Simulation summary

Formula & Symmetry & System & Theory & Remark & Result & lab value \\
\hline
trigonal Co$_{2}$RhRu & P3m1, No. 156 & -1.5% (0001) biaxial strain & DFT (PBEsol) & - & cell length a 2.579 Å; c 8.254 Å; D$_{calc}$ 11.24 g/cm³; average distance from each atom to its closest neighbor 2.485 Å; shortest Co–neighbor distance in the first coordination shell 2.422 Å; first-shell Co bond distance (max.) 2.579 Å & - \\
orthorhombic LiNaSi$_{2}$ & Imm2, No. 44 & P = 3 GPa & MACE-MPA-0 (machine-learned potential) & doubtful: it relaxed to a cell whose proportions differ from the given one's by over 8% & cell volume per atom 21.4 Å^3/atom & - \\
tetragonal BiNb & I4$_{1}$md, No. 109 & - & LAK & - & lowest zone-center optical phonon frequency (negative if imaginary) 72.27 cm⁻¹ & - \\
ordered AlTe$_{0.5}$Se$_{0.25}$S$_{0.25}$ & P3m1, no. 156 & +3% (0001) biaxial strain & PBE+D3 & - & total energy per atom referenced to zero strain 13.49 meV per atom; avg. in-plane stress (+ = tension) 2.516 GPa & - \\
reidite-type HfO$_{4}$Si & - & - & TPSS & doubtful: it includes the strain energy of another functional's geometry & formation enthalpy -3.22 eV atom⁻¹ & HfO4Si (I41/amd): formation enthalpy -2050 kJ/mol, or -3.542 eV/atom (powder, 298 K, drop solution calorimetry) \\
trigonal Al$_{3}$GaN$_{4}$ & P3m1, No. 156 & - & PET-OMat-S+D3(BJ) (machine-learned potential) & - & cell volume per atom 10.7 Å^3/atom & - \\
hexagonal AuCs$_{6}$CuO$_{2}$ & P$\bar{6}$m2, No. 187 & - & DFT (PBEsol) & doubtful & c 6.963 Å & - \\
Dion–Jacobson layered perovskite CsLaNb$_{2}$O$_{7}$ & - & ε_[100] = +1%, uniaxial & DFT (PBE) & - & calculated smallest direct gap 1.866 eV & - \\
trigonal Se & - & +1.6% [11$\bar{2}$0] uniaxial strain, lateral dimensions fixed & PBE+D3(BJ) & - & average distance from each atom to its closest neighbor 2.444 Å; shortest Se–neighbor distance in the first coordination shell 2.444 Å; first-shell Se bond distance (max.) 2.447 Å & - \\
monoclinic InN$_{2}$Sc & C2/m, No. 12 & (001) in-plane biaxial strain of -2.25%, no out-of-plane cell relaxation & DFT (PBEsol) & without LO-TO splitting & highest Γ-point phonon frequency 620 cm⁻¹ & - \\
SnGeO4 & P21/c & - & rigid-ion Morse (force field) & - & cell volume per atom 10.6 Å^3/atom & - \\
WMoO6 & P4/mmm & P4/mmm order with 33% unlike pairs & MACE-MPA-0 (machine-learned potential) & - & total-energy difference E − E(ordered Fm$\bar{3}$m) -0.328 meV per atom & - \\
tetragonal InPd$_{2}$Sn & P4/mmm, No. 123 & - & DFT (PBEsol) & doubtful & density of states within about 0.2 eV of the Fermi energy 0.320 states/eV per atom & - \\
Li2TaNbO6 & R3 & - & DFT (LDA) & - & calculated band gap E$_{g}$ 3.46 eV & - \\
Co2Cu3 & R-3m & - & DFT (PBE) & - & total magnetic moment per atom 0.63 Bohr magnetons per atom & - \\
cubic Al$_{4}$FeHgSe$_{8}$ & F$\bar{4}$3m, No. 216 & - & DFT (PBE) & - & highest spin moment of any atom 3.336 μ_B & - \\
cubic CCr$_{6}$Fe$_{6}$ & Fd$\bar{3}$m, No. 227 & - & DFT (PBE) & - & cell length a 10.40 Å & - \\
triclinic GeN$_{4}$OSeSi$_{3}$ & P1, No. 1 & P1 atomic arrangement with 42% mixed pairs & DFT (r2SCAN) & - & calculated band gap E$_{g}$ 4.20 eV & - \\
In2B3P5 & Imm2 & - & DFT (PBEsol) & - & formation enthalpy -0.04 eV atom⁻¹ & - \\
orthorhombic Si$_{8}$W$_{3}$Zr & Amm2, No. 38 & - & DFT (r2SCAN) & - & formation enthalpy -0.05 eV atom⁻¹ & - \\
NaAsSe2 & R-3m & - & DFT (r2SCAN) & - & bulk modulus K 45 GPa & - \\
orthorhombic AsNi$_{2}$P & Amm2, No. 38 & ε_[010] = +1.5%, uniaxial & DFT (PBEsol) & - & density of states within about 0.4 eV of the Fermi energy 0.541 states/eV per atom; total energy per atom referenced to zero strain 1.263 meV per atom; uniaxial stress σ (positive in tension) 2.174 GPa & - \\
hexagonal GeO$_{4}$Ti & P$\bar{6}$m2, No. 187 & - & MACE-MPA-0 (machine-learned potential) & - & cell volume per atom 23.1 Å^3/atom & - \\
orthorhombic Ag$_{2}$HgMg$_{3}$Y$_{3}$ & Amm2, No. 38 & - & r²SCAN+rVV10 & - & density of states within about 0.2 eV of the Fermi energy 0.973 states/eV per atom & - \\